Simulation summary

RPBE run on Ni3In2Ge (P6/mmm), (0001) surface, slab: large finished: adsorption energy of H by RPBE = -0.50 eV, adsorption energy of Cl by RPBE = -0.60 eV, adsorption energy of H less that of Cl by RPBE = 0.09 eV
r2SCAN meta-GGA run on Al7Ge2 (R-3m) finished: net moment = 0.00 μB per atom
r2SCAN+rVV10 run on RbCsC2O4 (Pnma) finished: shear modulus = 10 GPa, Young's modulus = 28 GPa
r2SCAN+rVV10 run on Ag2BaSiSe3S (Cm) finished: energy of formation = -0.95 eV per atom
r2SCAN+rVV10 run on Ba4N2Cl (R-3m) finished: volume = 30.5 Å³ per atom
r2SCAN meta-GGA run on Cu3Zr8N12 (R-3m) (remark: the magnetic order is undecided) finished: largest atomic moment = 0.13 μB, magnetisation = 0.03 T, size of the spin polarisation at Fermi level = 75 %, lead of parallel spins over the best other order = 4 meV per magnetic atom
r2SCAN meta-GGA run on InCo2ReZr4Sc8Si2 (Immm) finished: bulk modulus = 90 GPa
r2SCAN+D4 run on (0001) Li9B10C10 surface (R-3m) finished: surface energy = 0.25 J/m²
HSE06 hybrid DFT run on Bi2SeS3 (Cmc21) finished: calculated least direct gap = 1.71 eV
r2SCAN+rVV10 run on Na7LiPt8As8S16 (P1), (-211) surface, against: InP (remark: a learned potential puts a cut that couldn't be used 0.12 J/m² lower) finished: semilocal ionisation energy = 5.95 eV, semilocal electron affinity = 4.12 eV
r2SCAN meta-GGA run on V11Hf3C12 (R-3) finished: net moment = 0.00 μB per atom
r2SCAN+U run on VCoO4 (Imma) finished: shear modulus = 108 GPa, Young's modulus = 272 GPa
r2SCAN meta-GGA run on NiCa4O6 (R-3c) finished: bulk modulus = 125 GPa
r2SCAN+rVV10 run on GaRh4GeAs2 (P1) finished: shear modulus = 38 GPa, Young's modulus = 102 GPa
r2SCAN meta-GGA run on SnFeHf (F-43m), elements: metals (remark: another defect is cheaper) finished: energy of the cheapest swap of two unlike atoms = 2.54 eV
r2SCAN+U run on Al2CuO4 (P4122) finished: net moment = 0.00 μB per atom
r2SCAN meta-GGA run on (1 1 0) In4Nb surface (Im-3m) finished: work function = 4.05 eV
DFT (PBEsol) run on Ta6B4C5 (C2/m) finished: energy of formation = -0.57 eV per atom
r2SCAN meta-GGA run on Cu3CsO4 (Cmmm) finished: calculated band gap = 0.00 eV
r2SCAN meta-GGA run on (1 1 0) CdMg2Sb2 surface (Ibca) (remark: may be polar) finished: surface energy = 0.56 J/m²
HSE06 hybrid DFT run on Ga3SbBr6 (P21) finished: calculated least direct gap = 3.33 eV
r2SCAN+rVV10 run on (0 0 1) Cd4S3Br2 surface (I-4m2) finished: surface energy = 0.11 J/m²
r2SCAN+U+rVV10 run on Cu2TlO4 (I41/a) finished: largest atomic moment = 0.62 μB
r2SCAN meta-GGA run on Pd2MgY (Fm-3m) finished: volume = 18.9 Å³ per atom
r2SCAN meta-GGA run on tetragonal TiPbO3 (P4mm) finished: volume = 13.2 Å³ per atom [experiment: volume = 12.66 Å³/atom (90 K, diffraction)]
r2SCAN meta-GGA run on RuMg2Er2 (I4/mmm) finished: volume = 23.1 Å³ per atom
r2SCAN meta-GGA run on La5YIr3 (Cm) finished: density = 7.68 g/cm³, energy above competing phases = 26 meV/atom, cohesive energy = 5.69 eV/atom, states at Fermi level = 0.87 per eV per atom
DD-r2SCANH with spin-orbit coupling run on Li3InV2O8 (R3) finished: excess of the least direct gap over the band gap by DD-r2SCANH = 0.07 eV
r2SCAN meta-GGA run on Sr2BeO3 (C2/c) finished: volume = 14.7 Å³ per atom
r2SCAN+rVV10 run on CdCaSe2 (I41/amd) finished: density = 5.31 g/cm³, cohesive energy = 3.72 eV/atom
r2SCAN meta-GGA run on InAlS3 (P61), (0001) surface (remark: perhaps lowered by a distortion) finished: surface energy = 0.56 J/m²
HSE06 hybrid DFT run on NbO5As (Cc) finished: calculated least direct gap = 5.06 eV